Computed values

With LDA, we obtain for K2RbBiCl6 (space group Fm-3m) a theoretical band gap of 3.6 eV.
With LDA, we obtain for Sc3YAl2N6 (space group C2/m) (remark: doubtful: it includes the strain energy of another functional's geometry) a formation energy of -1.9 eV atom⁻¹.
With vdW-DF2, we obtain for MgSnO3 (space group Pca21) (remark: doubtful: it includes the strain energy of another functional's geometry) a formation energy of -2.1 eV atom⁻¹.
Experiment gives HgTe (F-43m) a volume of 33.50 Å³/atom (diffraction). With r²SCAN, we obtain for coloradoite (HgTe) a cell volume per atom of 36 Å³ per atom.
With WC, we obtain for rock-salt ScS (space group Fm-3m) a K0 of 110 GPa.
With r²SCAN, we obtain for beta-BiAsO4 a theoretical band gap of 3.3 eV.
With r²SCAN, we obtain for NiSb2 (space group Pnnm) (-0.8% biaxial strain in the (010) plane) (remark: without LO-TO splitting) a highest-frequency Γ mode without LO–TO splitting of 243 1/cm.
With MACE-MPA-0 (machine-learned potential), we obtain for LaTiNO2 (space group Pmma) (at 10 GPa) a cell volume per atom of 12 Å³ per atom.
With GGA-PBEsol, we obtain for SnSi3O8 (space group C2) (remark: without LO-TO splitting) a highest-frequency Γ mode without LO–TO splitting of 1161 1/cm.
With GGA-PBEsol, we obtain for CoPd (space group P-6m2) (-2.4% uniaxial strain along [11-20]) a cell volume per atom of 13 Å³ per atom.
Experiment gives Sr (Fm-3m) a Young's modulus of 15.7 GPa. Experiment gives Sr (α (A1), Fm-3m) a shear modulus of 6.03 GPa (298 K). Calculations on Sr (space group C2/m) with r²SCAN (remark: doubtful: differences from other cells or methods may come from unequal k-meshes, smearings or other settings) yield a Hill shear modulus of 6.12 GPa and a Young's modulus E in the Hill approximation of 15.79 GPa.
Calculations on RuPtGeSi (space group P21) (biaxial ε∥ = -1.5%, (010) plane) with PET-OMat-S (machine-learned potential) yield an energy relative to the unstrained structure of 3.888 meV/atom and a mean in-plane stress σ∥ (positive = tensile) of -2.909 GPa.
Calculations on PbTiO3 (space group R3m) (in the BaTiO3 lattice) with MACE-MPA-0 (machine-learned potential) yield an elastic constant C11 of 185.9 GPa, an elastic constant C12 of 61.61 GPa, an elastic constant C13 of 20.14 GPa, an elastic constant C33 of 146.7 GPa and an elastic constant C44 of -54.74 GPa.
With r2SCAN+rVV10, we obtain for Sn2TeSe (space group Pmc21) a theoretical band gap of 0.8 eV.
With PET-OMat-S (machine-learned potential), we obtain for Sr2PbTiO6 (space group P4mm) (under +1.5% shear between [110] and [001]) an energy relative to the unstrained structure of 0.241 meV/atom and a stress in shear of 0.361 GPa.
With GGA-PBEsol, we obtain for Zn4S5F3 (space group Imm2) (in the Ni4S5F3 lattice) a density of states within about 0.4 eV of the Fermi energy of 0.223 states/eV per atom.
Calculations on Sc2In2GaN5 (space group R3m) with LDA yield a cell volume per atom of 11 Å³ per atom.
Calculations on Ge2SnTiO6 (space group P4/mmm) with MACE-MPA-0 (machine-learned potential) (remark: without LO-TO splitting) yield a highest-frequency Γ mode without LO–TO splitting of 809 1/cm.
Calculations on InGaPSb (space group Pmm2) with PBEsol+D3(BJ) yield a minimum optical phonon frequency ω_min at the Γ point (imaginary modes negative) of 42.36 1/cm.
Calculations on V2MoRu (space group Fm-3m) (at 4.5 GPa) with r²SCAN (remark: without LO-TO splitting) yield a highest-frequency Γ mode without LO–TO splitting of 262 1/cm.
With SevenNet-0 (machine-learned potential), we obtain for Hg2STe (space group P3m1) an elastic constant C44 of 5.64 GPa, a Hill-averaged Poisson ratio of 0.426, a speed of sound (longitudinal, polycrystalline) of 2.463 km s⁻¹, a shear sound speed (polycrystalline) of 0.883 km s⁻¹ and a Debye temperature ΘD from the average sound velocity of 94.08 K.
In the lab, CuRh2O4 (I41/amd) shows a volume of 10.76 Å³/atom (295 K, diffraction). Calculations on cubic spinel CuRh2O4 with GGA-PBEsol yield a cell volume per atom of 11 Å³ per atom.
With PET-OMat-S (machine-learned potential), we obtain for Si2GeSn (space group P-4m2) (remark: without LO-TO splitting) a highest-frequency Γ mode without LO–TO splitting of 363 1/cm.
With PBE+D3(BJ), we obtain for SbSeS (space group C2/m) (at p = 0.5 GPa) a lattice constant a of 15.79 angstrom, a b of 3.966 angstrom, a cell parameter along the c axis of 11.26 angstrom, a density of 5.425 g/cm^3, an average nearest-neighbor distance ⟨dNN⟩ of 2.462 angstrom and a d_min(Se–first shell) of 2.388 angstrom.
Calculations on Cd3SeTe2 (space group I-4m2) with MACE-MPA-0 (machine-learned potential) yield an elastic constant C44 of 17.86 GPa, a Hill-averaged Poisson ratio of 0.344, a speed of sound (longitudinal, polycrystalline) of 3.077 km s⁻¹, a shear sound speed (polycrystalline) of 1.502 km s⁻¹ and a Debye temperature ΘD from the average sound velocity of 154.3 K.
Calculations on LaTiAl4 (space group P6/mmm) (uniaxial ε_[11-20] = +4.5%, ε⊥ = 0) with GGA-PBEsol yield a minimum optical phonon frequency ω_min at the Γ point (imaginary modes negative) of 121.5 1/cm.
Calculations on CaMgF4 (space group Cmcm) with PBE+D3 yield a formation energy of -3.8 eV atom⁻¹.
Calculations on Zr3TiO8 (space group Pmmm) with r²SCAN yield a theoretical direct gap Eg,dir of 2.184 eV.
In the lab, MoS2 (P63/mmc) shows an electron mass of 0.85 m_e (approximate, electron-doped surface layer, density of order 1e13 cm-2, ARPES). With vdW-DF-cx, we obtain for 3R-MoS2 (under +2.25% shear between [0001] and [11-20]) (remark: doubtful: the result may have an error that comes from the set-up or the analysis) an electron effective mass m* of 0.62 mₑ.
Calculations on a two-dimensional (2D) nanosheet of VReS4 (strained -2% along both in-plane axes) with AM05 yield an ionization potential (IP) of 5.7 eV.
With LDA, we obtain for fcc Ti a density of states within about 0.4 eV of the Fermi energy of 1.565 states/eV per atom.
With GGA-PBEsol, we obtain for LaBiFe2O6 (space group R32) (at p = 2.5 GPa) a relative volume change of -1.485 %.